{"compound": "NiSi2", "space_group": "Fm-3m, #225", "system": "+2% [110] uniaxial strain", "method": "GGA-PBEsol", "remark": "without LO-TO splitting", "highest optical phonon frequency at Γ [cm⁻¹]": 346}
{"compound": "GeSiC", "space_group": "P3m1", "system": "-2% uniaxial strain along [0001]", "method": "GGA-PBEsol", "remark": "without LO-TO splitting", "highest optical phonon frequency at Γ [cm⁻¹]": 747}
{"compound": "Tl2CdSnTe3Se", "space_group": "Cm, #8", "method": "r²SCAN", "remark": "without LO-TO splitting", "highest optical phonon frequency at Γ [cm⁻¹]": 143}
{"compound": "Mn3ZnC", "space_group": "Pm-3m", "system": "+2.4% biaxial strain in the (110) plane", "method": "HSE", "remark": "without LO-TO splitting", "highest optical phonon frequency at Γ [cm⁻¹]": 613}
{"compound": "K2SnWO6", "space_group": "Fm-3m, #225", "method": "PET-MAD-S 1.6 (machine-learned potential)", "remark": "without LO-TO splitting", "highest optical phonon frequency at Γ [cm⁻¹]": 888}
{"compound": "ordered Mg0.625Hg0.375S", "space_group": "P3m1, #156", "method": "GGA-PBEsol", "remark": "without LO-TO splitting", "highest optical phonon frequency at Γ [cm⁻¹]": 393}
{"compound": "VPt", "space_group": "P4/mmm", "system": "-1% uniaxial strain along [001]", "method": "GGA-PBEsol", "remark": "without LO-TO splitting", "highest optical phonon frequency at Γ [cm⁻¹]": 238}
{"compound": "ordered Cd0.5Hg0.5Te", "space_group": "R3m, #160", "method": "PET-OMAD-S (machine-learned potential)", "remark": "without LO-TO splitting", "highest optical phonon frequency at Γ [cm⁻¹]": 149}
{"compound": "SiC", "space_group": "P3m1", "system": "-1.5% biaxial strain in the (11-20) plane", "method": "HSE", "remark": "without LO-TO splitting", "highest optical phonon frequency at Γ [cm⁻¹]": 990, "experiment": "unstrained SiC (3C (zinc blende), F-43m): highest zone-centre phonon 797.5 cm⁻¹ (292 K, FTIR reflectance)"}
{"compound": "GaGeIO6", "space_group": "P312, #149", "method": "r²SCAN", "remark": "without LO-TO splitting", "highest optical phonon frequency at Γ [cm⁻¹]": 660}
{"compound": "BaZrN2", "space_group": "I-42d, #122", "method": "GGA-PBEsol", "remark": "without LO-TO splitting", "highest optical phonon frequency at Γ [cm⁻¹]": 776}
{"compound": "LaAu4", "space_group": "I4/mmm, #139", "method": "HSE", "remark": "without LO-TO splitting", "highest optical phonon frequency at Γ [cm⁻¹]": 164}
{"compound": "ordered BaS0.2Se0.8", "space_group": "Immm, #71", "method": "PET-OMAD-S (machine-learned potential)", "remark": "without LO-TO splitting", "highest optical phonon frequency at Γ [cm⁻¹]": 188}
{"compound": "InBNP", "space_group": "P3m1, #156", "system": "under 7.5 GPa pressure", "method": "GGA-PBEsol", "remark": "without LO-TO splitting", "highest optical phonon frequency at Γ [cm⁻¹]": 968}
{"compound": "SrZn2As2", "space_group": "P-3m1, #164", "method": "PET-OMAD-S (machine-learned potential)", "remark": "without LO-TO splitting", "highest optical phonon frequency at Γ [cm⁻¹]": 196}
{"compound": "ordered Hf1.5Ti0.5Ge", "space_group": "Fmm2, #42", "method": "HSE", "remark": "without LO-TO splitting", "highest optical phonon frequency at Γ [cm⁻¹]": 272}
{"compound": "GeSn2", "space_group": "P3m1, #156", "system": "+4.5% [0001] uniaxial strain, lateral dimensions fixed", "method": "r²SCAN", "remark": "without LO-TO splitting", "highest optical phonon frequency at Γ [cm⁻¹]": 209}
{"compound": "Cd2Au3Si", "space_group": "R-3m, #166", "system": "lattice fixed to that of Cd2Ni3Si", "method": "HSE", "remark": "without LO-TO splitting", "highest optical phonon frequency at Γ [cm⁻¹]": 595}
{"compound": "Ta2V3Ni", "space_group": "R-3m, #166", "method": "GGA-PBEsol", "remark": "without LO-TO splitting", "highest optical phonon frequency at Γ [cm⁻¹]": 369}
{"compound": "MgCd3SeTe3", "space_group": "P3m1", "system": "+0.75% uniaxial strain along [11-20]", "method": "PET-MAD-S 1.6 (machine-learned potential)", "remark": "without LO-TO splitting", "highest optical phonon frequency at Γ [cm⁻¹]": 268}
{"compound": "ordered MgS0.25Te0.75", "space_group": "Cm, #8", "system": "under biaxial strain of -1% in the (001) plane", "method": "GGA-PBEsol", "remark": "without LO-TO splitting", "highest optical phonon frequency at Γ [cm⁻¹]": 331}
{"compound": "ordered Sn0.5Ge0.5S2", "space_group": "I-4, #82", "method": "HSE", "remark": "without LO-TO splitting", "highest optical phonon frequency at Γ [cm⁻¹]": 400}
{"compound": "Cd3HgSe4", "space_group": "R3m", "method": "Stillinger-Weber (force field)", "remark": "without LO-TO splitting", "highest optical phonon frequency at Γ [cm⁻¹]": 257}
{"compound": "ZrNb4", "space_group": "C2/m, #12", "system": "lattice fixed to that of TiNb4", "method": "GGA-PBEsol", "remark": "without LO-TO splitting", "highest optical phonon frequency at Γ [cm⁻¹]": 194}